kyanite (Al2SiO5) by revPBE -> calculated E_gap 5.72 eV; vs expt.: band gap = 9.4 eV (kyanite, 300 K, normal-incidence specular reflectance)
SnHfSi2O8 (Imm2), -0.8% biaxial strain in the (001) plane by r²SCAN -> unit cell dimension a 6.294 Å, b lattice parameter 6.357 Å, c 5.959 Å, ρ_calc 6.705 g cm⁻³, mean nearest-neighbour (NN) spacing 1.803 Å, shortest Hf–X distance (X in the first shell) 1.996 Å
Tl2O3 (#167) by LDA -> lowest optical-branch frequency at the BZ center (negative for an imaginary mode) 75.58 cm⁻¹
beta-CoAl, P = 20 GPa by PBE -> cell volume per atom 10.6 Å³/atom
LiBiO3 (#167), cell parameters taken from LiNbO3 by HSE06+D3(BJ) -> calculated direct band gap 2.565 eV; vs expt.: unstrained LiBiO3 (Pccn): optical gap = 1.8 eV (diffuse reflectance)
antiperovskite Ni3InN by HSE06 -> calculated E_gap 0.00 eV
Sc3AlN4 (#65), +1.6% biaxial strain parallel to (001) by PET-OMAD-S (machine-learned potential) (remark: without LO-TO splitting) -> ω_max(Γ) 681 cm⁻¹
fcc Pd by MEAM (force field) -> bulk modulus B0 196 GPa; vs expt.: bulk modulus = 180.8 GPa (300 K)
HfZrO3S (#25) by PBEsol -> E_form -2.92 eV per atom
YNbO4 (Cmmm) by HSE06@PBE -> calculated E_gap 4.31 eV; vs expt.: YNbO4 (C2/c): band gap = 4.1 eV (powder, absorption edge and luminescence excitation)
NiCuAl4 (P4/mmm) by SevenNet-l3i5 (machine-learned potential) -> bulk modulus B0 110 GPa
cubic NbN by PET-MAD-S 1.6 (machine-learned potential) -> bulk modulus B0 251 GPa; vs expt.: bulk modulus = 292 GPa (single crystal, from measured single-crystal elastic constants)
PtCuAl (#216) by rSCAN -> DOS within ~0.2 eV of EF 0.381 states/eV per atom, Fermi velocity averaged over the Fermi surface 9.646 10⁵ m/s
MgCdSn2O6 (#146), +1% biaxial strain parallel to (0001) by PBEsol -> cell volume per atom 12.3 Å³/atom
CoNiTe2 (#164), +2% uniaxial deformation along [0001], cell otherwise fixed by PBE (remark: without LO-TO splitting) -> ω_max(Γ) 182 cm⁻¹
T2-MgAl2C2 (#164) by PBE -> average electron effective mass 0.36 m0
Sb8Se6Te5S, 2D sheet, biaxial in-plane strain ε = +2% by PBE (remark: doubtful) -> valence band maximum below the vacuum level 4.61 eV
In2GaSe3 (#71), cell parameters taken from In2GaTe3 by r²SCAN -> DOS within ~0.2 eV of EF 0.321 states/eV per atom
SrTiO3 (#38), +3% uniaxial deformation along [001], cell otherwise fixed by GW (G₀W₀@LDA) -> calculated direct band gap 4.580 eV; vs expt.: unstrained SrTiO3 (Pm-3m): smallest direct gap = 3.85 eV (spectroscopic ellipsometry at room temperature)
NaLiMn2O3 (#19) by PBE+U -> magnetic moment per atom 0.00 Bohr magnetons per atom
Ni6GeSi (#123), uniaxially strained by +1% along [001] by PBE -> unit cell dimension a 3.531 Å, c 7.157 Å, ρ_calc 8.427 g cm⁻³, mean nearest-neighbour (NN) spacing 2.482 Å, shortest Si–X distance (X in the first shell) 2.477 Å, d_max from Si to its first coordination shell 2.497 Å
Al6PAs2Sb3 (#156) by PBE0 -> calculated E_gap 1.73 eV
Tl2Ga2SeTe3 (#42), +1.5% uniaxial deformation along [100], cell otherwise fixed by PBEsol (remark: doubtful: the gap is so narrow that the bands may be inverted) -> mh* (harmonic average over directions) 0.351 m0
zinc blende BP (#216), -4.5% uniaxial deformation along [111], cell otherwise fixed by GFN1-xTB (tight binding) -> calculated E_gap 1.73 eV; vs expt.: unstrained BP (F-43m): band gap = 2.1 eV
MgAlSe2I (#10) by PBE -> E_form -0.73 eV per atom
Ti2VMoSi8 (#21), +4.5% shear deformation between [100] and [001] by r²SCAN -> DOS within ~0.4 eV of EF 0.346 states/eV per atom
NiSi (#194), relaxed from the NiAs structure type by BLYP -> E_form -0.25 eV per atom; vs expt.: NiSi (Pnma): formation enthalpy = -86.3 kJ/mol
ZnCdIn4Se8 (C2) by PBEsol -> cell volume per atom 27.4 Å³/atom
Zn3SO2 (#36) by HSE06@PBE -> calculated direct band gap 2.681 eV
Cd5HgS3Se3 (#8) by MACE-MPA-0 (machine-learned potential) -> E_form -0.56 eV per atom
CdCl2-type CoCl2, (0001) in-plane biaxial strain of -2.25%, no out-of-plane cell relaxation by rev-vdW-DF2 -> lowest optical-branch frequency at the BZ center (negative for an imaginary mode) 162.5 cm⁻¹
NbCo6Ge3Si3 (#183), +1.5% shear deformation between [0001] and [1-100] by PBE -> DOS within ~0.4 eV of EF 0.665 states/eV per atom